DFT results

CoPdNi2 [P3m1], (11-20) facet, 5.1 Å thick film / DFT-r2SCAN / D(E) averaged from about 0.2 eV below to about 0.2 eV above EF 0.935 states/eV per atom / spin polarization near the Fermi level -59.62 % / maximum local spin moment 2.220 μ_B
Mo2VO6 [P42/mnm] / DFT-r2SCAN / net magnetization 0.24 μ_B/atom
M'-type YTaO4 / DFT-HSE06 / cell volume per atom 12.3 Å³ per atom; vs measured: volume 12.21 Å³/atom (diffraction)
GeSSe [P21/c] / rev-vdW-DF2 / cell volume per atom 25.9 Å³ per atom
La2PtAs [Cmcm] / DFT-r2SCAN / D(E) averaged from about 0.2 eV below to about 0.2 eV above EF 0.683 states/eV per atom
AgCd2InSe4 [I-42m], Au substitutional on Ag (AuAg), sublattice concentration 1/4 / DFT-r2SCAN / energy of substitution 0.67 eV
MoPt2 [Immm], (100) surface, 6.9 Å film / HSEsol+SOC / work function 5.01 eV
Sc5Al3N8 [Pmmm] / AK13 / calculated width of the largest electronic gap close to EF 1.017 eV / calculated energy gap between occupied and unoccupied states 1.017 eV
Mg2InVO6 [R3], Hf substitutional on vanadium (Hf_V), sublattice concentration 1/4 / DFT-r2SCAN / length of lattice vector a 5.181 Å / lattice parameter c 14.01 Å / average nearest-neighbor distance at the 3-coordinate dopant site 2.018 Å / change in average atomic volume 2.381 %
Zr3Ti3GaSb2 [P-62m], Pb substitutional on Sb (PbSb), sublattice concentration 1/6 / MS0 (remark: doubtful: it includes the strain energy of another functional's geometry) / energy of substitution 1.30 eV
KLiS [P4/nmm], (100) facet, 17.1 Å thick film / DFT-HSE06 / nearest-neighbor distance averaged over all atoms 2.672 Å / slab thickness between the outermost nuclei 15.24 Å / minimum atomic pair distance r_min 2.348 Å
VTe2H [R3m] / rVV10 / calculated width of the largest electronic gap close to EF 0.622 eV / calculated energy gap between occupied and unoccupied states 0.622 eV
GaGe2Bi [I-42d], (110) surface, 10.6 Å film / HSEsol (remark: doubtful: it includes the strain energy of another functional's geometry) / surface energy γ 0.74 J m-2
Ba3SnCl2 [Immm], (001) facet, 13.7 Å thick film / PET-OMat-S (machine-learned potential) / surface energy γ 0.12 J m-2
Li2Ba2PSb [P-6m2], (11-20) surface, 9.4 Å film / SCAN+rVV10 / electron affinity 2.03 eV
VSnS4 [Pmn21], sheet, 2L / BEEF-vdW (remark: doubtful: the cells may differ in a second way, such as a distortion that only some of them made, so their differences needn't come from the stated change) / work function 6.41 eV
Ca3Sn [P63/mmc], neutral Sn interstitial, 24-atom cell, Sn-rich / DFT-r2SCAN / formation enthalpy -0.39 eV
Ba2AuSi [R3m], neutral Au monovacancy (VAu), 28-atom cell, μi = μi(pure element) / DFT-r2SCAN / formation enthalpy 1.83 eV
La4BiAs2Se [P2/m], Mn substituting for Bi, 1 in 4 / DFT-HSE06 / D(E) averaged from about 0.4 eV below to about 0.4 eV above EF 0.305 states/eV per atom / spin polarization near the Fermi level -11.78 % / net spin magnetization integrated over the cell 6.032 μ_B / maximum local spin moment 5.188 μ_B
Cd2SSe [I-42d], (110) surface, 6.3 Å film / DFT-PBEsol / E_vac − E_VBM 5.74 eV
Hf2WGa2 [P4/mbm], (100) facet, 10.3 Å thick film / v2-sregTM / work function 4.21 eV
Pd8Ge [I4/mmm], neutral Pd monovacancy (VPd) (next to 2 Ge and 10 Pd), supercell of 27 atoms, under palladium-rich conditions / DFT-PBEsol / formation enthalpy 1.01 eV
hexagonal NbSi2 / optB88-vdW / D(E) averaged from about 0.4 eV below to about 0.4 eV above EF 0.329 states/eV per atom
ScAgF4 [P21/c], (110) facet, 9.7 Å thick film / DFT-PBEsol / surface energy γ 0.40 J m-2
Fe2Ir [Cmcm], (001) facet, 10.1 Å thick film / DFT-HSE06 (remark: not the ground state) / calculated VBM–CBM gap 0.00 eV
Li4ScIn3Te8 [C2/m] / DFT-r2SCAN / hole conductivity effective mass (directional harmonic mean) 0.418 m₀ / enthalpy of mixing ΔH_mix from the Pnnm end members LiScTe2 and LiInTe2 8.455 meV per atom
AgCu4F8 [C2/m] / HISS / maximum local spin moment 0.797 μ_B
TiTaMo2 [Cmcm], (001) facet, 9.0 Å thick film / DFT-PBEsol / work function 4.65 eV
In3As2Sb [P-3m1], neutral Sb antisite on the As site (SbAs), 24-atom cell, μi = μi(pure element) / PET-MAD-S 1.6 (machine-learned potential) / formation enthalpy 0.33 eV
Ge6Si5C [Pm], As substitutional on Si (AsSi) (site 2 of 5), sublattice concentration 1/10 / GFN1-xTB (tight binding) / D(E) averaged from about 0.4 eV below to about 0.4 eV above EF 0.174 states/eV per atom
TaCrGaC [P-6m2] / DFT-PBEsol / D(E) averaged from about 0.4 eV below to about 0.4 eV above EF 0.660 states/eV per atom / maximum local spin moment 0.000 μ_B
L12 TiPt3, Zr substitutional on Pt (ZrPt), Zr doping level: 8.33% / PBEsol+DMFT / largest paramagnetic-state d-shell local moment at long times 0.196 μ_B / largest instantaneous d-electron local moment 1.584 μ_B